With HSE06@PBE, we obtain for H4PF in P63mc a calculated band gap Eg of 6.26 eV.
With GGA-PBE, we obtain for the (110) surface of TaMoCo2 in Pmmm (4.3 Å film) a calculated band gap Eg of 0.00 eV.
With HSE06@PBE, we obtain for the (11-20) facet of Rb2PdC2 in P-3m1, No. 164 (8.0 Å film) a calculated band gap Eg of 1.80 eV. As measured, Rb2PdC2 (P-3m1) has an optical gap of 2.77 eV (at the absorption edge's inflection point, at an unstated temperature, by diffuse reflectance, on a powder).
With PBEsol+U, we obtain for BST 50/50 in Cm, No. 8 (remark: doubtful) a calculated band gap Eg of 2.11 eV. Experiment gives Ba0.5Sr0.5TiO3 (alloy, Pm-3m) an optical gap of 3.2 eV (film, spin-coated at 8000 rpm on Si(100), annealed 850 C, reflectance Tauc plot).
Calculations on the (110) facet of niobium metal (11.7 Å film) with revPBE yield a calculated band gap Eg of 0.00 eV. Measurements on bulk Nb (Im-3m) find a band gap of 0 eV (a metal, no gap).
With r2SCANh, we obtain for Ba2CaPbTi4O12 in I4mm, No. 107 a calculated band gap Eg of 3.02 eV.
With HSE06@PBE, we obtain for InAlO3 in Cc, No. 9 a calculated band gap Eg of 3.84 eV.
Calculations on the (11-20) surface of VReB4 in P-6m2 (5.7 Å film) with GGA-PBEsol yield a calculated band gap Eg of 0.00 eV.
With r²SCAN, we obtain for the (110) facet of CsCl-type LiHg in Pm-3m, No. 221 (4.6 Å film) a calculated band gap Eg of 0.00 eV.
With HSE06@PBE, we obtain for ZnF2 in P6222 a calculated band gap Eg of 6.65 eV. Experimentally, ZnF2 (P42/mnm) has a band gap of 7.0 eV.
With HSE06@PBE, we obtain for α-gallia in R-3c, No. 167 a calculated band gap Eg of 3.98 eV. In the lab, it shows a band gap of 5.1 eV (α, corundum).
With WC, we obtain for HfTaSi in Fmmm, No. 69 a calculated band gap Eg of 0.00 eV.
With GGA-PBE, we obtain for NbWS2Se2 in Cm a calculated band gap Eg of 0.00 eV.
Calculations on a (110)-oriented film of CuGaAl (about 8 Å thick, with Zn for the outermost Al) with GGA-PBEsol yield a calculated band gap Eg of 0.00 eV.
Calculations on the (0001) facet of beta-trisilicon tetranitride (7.3 Å film) with HSE06@PBE yield a calculated band gap Eg of 3.21 eV. In the lab, bulk Si3N4 (Fd-3m) shows a band gap of 5.05 eV.
Calculations on the (111) facet of AuSn2 in Fm-3m, No. 225 (15.4 Å film) with LDA yield a calculated band gap Eg of 0.00 eV. Measurements on bulk AuSn2 (Pbca) find a band gap of 0 eV (a metal, no gap).
With GGA-PBE, we obtain for the (010) facet of Ba2Sn in Pnma, No. 62 (8.5 Å film) a calculated band gap Eg of 0.00 eV.
Calculations on an atomically thin sheet of Si3H with TPSS yield a calculated band gap Eg of 0.95 eV.
With optB88-vdW, we obtain for an atomically thin sheet of WSSe in P-3m1, No. 164 (2 layers) a calculated band gap Eg of 0.99 eV. When WSSe (P3m1) is measured, the optical gap is 1.89 eV (film, 1 layer, 4 K, reflectance contrast and photoluminescence).
Calculations on the (110) facet of TiMoRe2 in Fm-3m, No. 225 (11.0 Å film) with GGA-PBE yield a calculated band gap Eg of 0.00 eV.
With WC, we obtain for the (11-20) facet of Pb3S2Se in P-3m1, No. 164 (4.2 Å film) a calculated band gap Eg of 1.69 eV.
Calculations on the (11-20) facet of wurtzite indium(III) antimonide in P6_3mc, No. 186 (9.1 Å film) with LDA yield a calculated band gap Eg of 0.98 eV. In the lab, bulk InSb (F-43m) shows a band gap of 0.16 eV.
Calculations on the (110) surface of MgTe in F-43m (20.7 Å film) with rSCAN yield a calculated band gap Eg of 2.96 eV. Measurements on bulk MgTe (F-43m) find a band gap of 3.6 eV.
With HSE06@PBE, we obtain for the (110) facet of LiSi2N3 in Cmc2_1, No. 36 (13.8 Å film) a calculated band gap Eg of 5.04 eV. In experiments on bulk LiSi2N3 (Cmc21), the optical gap is 6.4 eV (the energy of exciton creation, at an unstated temperature, by diffuse reflectance).